Computed values

orthorhombic CrVO2(OH)2 (Pmn21, No. 31); r²SCAN+rVV10; volume 8.3 Å³ per atom
cubic MgSb3 (Im-3m, No. 229); r²SCAN+rVV10; volume 27.6 Å³ per atom
Ni2CuZn2Al10 (Amm2); GGA-PBEsol; volume 15.3 Å³ per atom
LuCrO3 (Pnma); r²SCAN+U; volume 10.6 Å³ per atom
orthorhombic SiC2 (silicon dicarbide) (Pbam, No. 55); r²SCAN+rVV10; volume 9.7 Å³ per atom
monoclinic Li2ZnSiS4 (Pc, No. 7), nonmagnetic calculation; r²SCAN+rVV10; volume 19.2 Å³ per atom
monoclinic K2LiVO4 (P21/c, No. 14); r²SCAN; volume 16.0 Å³ per atom; vs experiment: K2LiVO4 (C2/m): volume = 15.24 Å³/atom (diffraction)
rhombohedral TiMoC2 (R-3m, No. 166); r²SCAN; volume 10.2 Å³ per atom
tetragonal CsFe2GeAs (I4mm, No. 107); r²SCAN; volume 24.7 Å³ per atom
tetragonal Cu5CdSn2Te4Se4 (P-42m, No. 111); GGA-PBEsol; volume 25.4 Å³ per atom
orthorhombic K2ZnTe2 (Ibam, No. 72); r²SCAN+rVV10; volume 34.7 Å³ per atom
rhombohedral Pb2Ce2N2Se3 (R-3m, No. 166); r²SCAN; volume 23.1 Å³ per atom
hexagonal TiCu2 (P6/mmm, No. 191); optB86b-vdW; volume 13.1 Å³ per atom
rhombohedral Ti5B4C3 (R-3m, No. 166); r²SCAN; volume 9.4 Å³ per atom
orthorhombic LiCd2 (Immm, No. 71); r²SCAN; volume 19.0 Å³ per atom
monoclinic Cs(OF2)(PF6) (P21/c, No. 14); r²SCAN+rVV10; volume 15.5 Å³ per atom
Y6SbS6 (R-3); r²SCAN; volume 24.2 Å³ per atom
monoclinic Mg4CrS5 (C2/m, No. 12); r²SCAN; volume 17.4 Å³ per atom
orthorhombic Li2CuTaTe2S2 (Cmm2, No. 35); HSE; volume 29.0 Å³ per atom
Bi3Mg6InAl2Te6 (P31m); r²SCAN+rVV10; volume 33.5 Å³ per atom
HgBe4Te4 (R3m); r²SCAN; volume 24.4 Å³ per atom
Bi2Rh2O7 pyrochlore; SCAN; volume 12.3 Å³ per atom
cubic Ta4Os2C (Fd-3m, No. 227); r²SCAN; volume 15.2 Å³ per atom
monoclinic Ga2TaNb3O12 (Cm, No. 8); r²SCAN; volume 11.2 Å³ per atom
Cs3BaZrSbTe3 (P21/c); r²SCAN; volume 50.7 Å³ per atom
ferroelectric perovskite cadmium metatitanate (Pna21, No. 33); HSEsol; volume 10.7 Å³ per atom; vs experiment: volume = 11.03 Å³/atom (diffraction)
orthorhombic VSi2 (vanadium disilicide) (Fddd, No. 70); r²SCAN; volume 12.5 Å³ per atom; vs experiment: VSi2 (P6422): volume = 12.82 Å³/atom (diffraction)
orthorhombic CaLuHf2N4 (Imma, No. 74); r²SCAN; volume 12.6 Å³ per atom
monoclinic NaW3Te3 (C2/m, No. 12); r²SCAN+rVV10; volume 26.2 Å³ per atom
LiCaCuSiS4 (I-4); r²SCAN; volume 19.3 Å³ per atom
Au3MoTe3 (Pm); GGA-PBEsol; volume 22.3 Å³ per atom
phenakite-type Be2GeO4; r²SCAN; volume 9.4 Å³ per atom